Calculated properties

- Ti3SnO8 (P2/m): DFT-r2SCAN calculated E_gap 2.3 eV
- PrHI2 (R3m): DFT-HSE06 (remark: 4f levels left out) calculated E_gap 3.8 eV
- Al2BiP (No. 122), start: r²SCAN: GW (G₀W₀@r²SCAN) calculated E_gap 1.7 eV
- InGa17O18(AsO4)6 (P1): r²SCANh calculated E_gap 4.3 eV
- Cu8Cd3Sn4MoTe8Se8 (No. 8): DFT-HSE06 calculated E_gap 0.0 eV
- MgMn5O8 (I-4m2): DFT-HSE06 calculated E_gap 3.0 eV
- La8Sc7VO24 (No. 2): DFT-HSE06 calculated E_gap 3.1 eV
- Pt32N (No. 215), spin-unpolarized: DFT-r2SCAN calculated E_gap 0.0 eV
- kesterite AgCuZnSnSe4: DFT-HSE06 calculated E_gap 0.8 eV; vs measured: AgCuZnSnSe4 (alloy, I-4): band gap = 1.12 eV (film)
- palladium thiophosphate (Pd3P2S8) (No. 164): r²SCAN+rVV10 calculated E_gap 1.7 eV; vs measured: optical gap = 2.2 eV (approximate value)
- melilite-type Ba2ZnGe2O7: DFT-HSE06 calculated E_gap 5.0 eV
- cadmium tetraphosphide (CdP4) (No. 14): DFT-HSE06 calculated E_gap 1.0 eV; vs measured: band gap = 1.0 eV (monoclinic)